Computed values

Crystal; Symmetry; Case; Method; Remark; Result; observed
Y2Sc2GaN5; R3m; -; PBE; -; electron band mass 0.29 m_e; -
Mg2CuHgO4; R3m, no. 160; -; LDA; -; "electronic density of states near the Fermi level (within about 0.2 eV) 0.248 states/eV per atom; DOS spin polarization near EF -82.00 %; largest local spin magnetic moment μ_spin 0.544 μB"; -
LaAl3C3; P6_3/mmc, no. 194; -; PBEsol; -; compression modulus 149 GPa; -
ordered W0.5Mo0.5Te2; Cm, no. 8; +1.6% uniaxial strain parallel to [010]; rev-vdW-DF2; -; "strain energy 2.221 meV atom⁻¹; uniaxial stress (+ tensile, − compressive) 1.734 GPa"; -
TaSiGe2; P3m1; -; PET-MAD-S 1.6 (machine-learned potential); -; lowest zone-center optical phonon frequency (negative if imaginary) -42.98 cm^-1; -
Mg2AuAg; Fm-3m, no. 225; -; EAM (force field); -; average volume per atom 19.4 Å³/atom; -
Mn2PtZn; P4mm; -; MACE-MPA-0 (machine-learned potential); "not the ground state; doubtful: it relaxed to a cell whose proportions differ from the given one's by over 8%"; average volume per atom 13.5 Å³/atom; -
CsGeBrCl2; P4/mmm, no. 123; -; PBEsol; -; "stiffness matrix element C13 10.36 GPa; stiffness matrix element C33 62.46 GPa; stiffness matrix element C44 9.91 GPa; ν (Hill average) 0.272; longitudinal sound speed in the polycrystalline material 3.569 km/s; polycrystalline transverse sound velocity 1.998 km/s"; -
ordered Hf0.4Zr0.2Ti0.4O2; R3m, no. 160; -; PET-OMat-S (machine-learned potential); -; average volume per atom 10.4 Å³/atom; -
orthorhombic MgSiN2; Pna2_1, no. 33; +2% uniaxial strain parallel to [100]; PBE; -; "lattice parameter a 5.415 angstrom; unit cell dimension b 6.441 angstrom; c lattice constant 5.018 angstrom; mass density 3.051 g/cc; average nearest-neighbor distance ⟨dNN⟩ 1.839 angstrom; shortest Mg–X distance (X in the first shell) 2.085 angstrom"; "MgSiN2 (Pna21): a = 5.282, b = 6.459, c = 4.986 Å (293 K, powder XRD, on the paper's own axes); unstrained MgSiN2 (Pna21): density = 3.12 g/cm³ (X-ray density, X-ray powder diffraction)"
ordered Zr0.5Ti0.5Si0.5Ge0.5; Pm, no. 6; (001) biaxial strain, ε = -1.5%; PBEsol; -; "electronic density of states near the Fermi level (within about 0.2 eV) 0.283 states/eV per atom; strain energy 6.590 meV atom⁻¹; direction-averaged in-plane stress σip (positive for tension) -3.978 GPa"; -
ordered Ga0.5Al0.5N; P3m1, no. 156; -; PBEsol; -; "lattice parameter a 3.147 angstrom; c lattice constant 15.28 angstrom; mass density 4.743 g/cc; average nearest-neighbor distance ⟨dNN⟩ 1.910 angstrom"; -
Al3SbAs2; P3m1, no. 156; -; r2SCAN; -; directionally averaged hole effective mass (harmonic mean) 0.258 m_e; -
ordered NiGe0.5Si0.5; P2_1/m, no. 11; -; PBEsol; -; average volume per atom 12.5 Å³/atom; -
ZrRu2N3; P-3m1, no. 164; -; PET-OMat-S (machine-learned potential); -; average volume per atom 10.4 Å³/atom; -
Ge3Ga2Te6; R3m, no. 160; (0001) biaxial strain, ε = +1%; rev-vdW-DF2; -; average volume per atom 27.5 Å³/atom; -
ordered In0.5Al0.5P0.5Sb0.5; R3m, no. 160; (0001) biaxial strain, ε = +1.5%; PBE; -; "electronic density of states near the Fermi level (within about 0.2 eV) 0.060 states/eV per atom; strain energy 3.590 meV atom⁻¹; direction-averaged in-plane stress σip (positive for tension) 1.502 GPa"; -
NbW4MoC6; P-6m2; -1% biaxial strain in the (0001) plane; revPBE; -; computed Eg 0.00 eV; -
TiSiO4; P-6m2; +3% uniaxial strain along [1-100]; PET-OMAD-S (machine-learned potential); -; average volume per atom 20.6 Å³/atom; -
cerussite (PbCO3); Pnma; -; MACE-MPA-0 (machine-learned potential); -; average volume per atom 14.4 Å³/atom; volume = 13.54 Å³/atom (diffraction)
YLuO3; P6_3/mmc, no. 194; -2.4% uniaxial strain parallel to [0001]; MACE-MPA-0 (machine-learned potential); -; "strain energy 4.575 meV atom⁻¹; uniaxial stress (+ tensile, − compressive) -4.117 GPa"; -
NiCoAl2; P4/mmm, no. 123; -; SevenNet-0 (machine-learned potential); -; ΔEf -0.65 eV/atom; -
Pb2TiSnO6; P4mm, no. 99; +2% uniaxial strain parallel to [110]; rVV10; -; strain energy 2.124 meV atom⁻¹; -
IrMnCoSi; F-43m, no. 216; -; PBEsol; -; "largest local spin magnetic moment μ_spin 3.172 μB; ν (Hill average) 0.345; longitudinal sound speed in the polycrystalline material 5.699 km/s; polycrystalline transverse sound velocity 2.769 km/s; Debye temperature ΘD from the average sound velocity 403.1 K"; -